Computed values

crystal & symmetry & system & theory & result & experiment \\
\hline
ordered Ge0.875Si0.125 & P-4m2 & -2.4% biaxial strain in (001), no Poisson relaxation & GFN1-xTB (tight binding) & strain energy per atom 14.86 meV/atom; avg. in-plane stress (+ = tension) -4.307 GPa & - \\
YScTaNbO8 & P2 & +2% axial strain in the [100] direction & MACE-MPA-0 (machine-learned potential) & mean atomic volume 12.7 A^3/atom & - \\
YRu3AlAs & P-6m2 & - & DFT (PBEsol) & ΔHf -0.42 eV/atom & - \\
Fe5Zn4Si & P4/mmm & - & PBEsol+DMFT & largest paramagnetic-state d-shell local moment at long times 1.938 Bohr magnetons; largest equal-time local magnetic moment of any d shell 2.343 Bohr magnetons & - \\
orthorhombic BaCu2Se2 & - & biaxially strained by +1.5% in the (001) plane & r2SCAN meta-GGA & a 9.733 Å; unit-cell parameter b 4.261 Å; lattice parameter c 10.67 Å; crystal density 6.340 g/cm3; average nearest-neighbor distance ⟨dNN⟩ 2.617 Å; shortest Ba–neighbor distance in the first coordination shell 3.188 Å & BaCu2Se2 (Pnma): a = 9.575, b = 4.202, c = 10.755 Å (295 K, powder XRD, on the paper's own axes) \\
Hg2MgSTe2 & I-4m2 & +0.5% biaxial strain in the (110) plane & B3PW91 & calculated electronic band gap 1.26 eV & - \\
MgIn2ZrN4 & Pmm2 & - & HSE06 hybrid DFT & calculated electronic band gap 1.25 eV & - \\
PdCoO2 delafossite & - & +2% axial strain in the [0001] direction & OFR2 & electronic density of states near the Fermi level (within about 0.2 eV) 0.170 states/eV per atom; average electron speed at the Fermi level 5.064 10⁵ m/s & - \\
Ba2HfSTe2Se & Immm & biaxially strained by +1.6% in the (010) plane & DFT (PBEsol) & mean atomic volume 32.3 A^3/atom & - \\
Ta6MoW4Rh & Imm2 & - & DFT (PBEsol) & mean atomic volume 16.3 A^3/atom & - \\
Ir4BSi & C2/m & - & r2SCAN meta-GGA & calculated electronic band gap 0.00 eV & - \\
fergusonite GdNbO4 & - & -2% axial strain in the [010] direction & PBE0 & maximum local spin moment 6.940 Bohr magnetons & - \\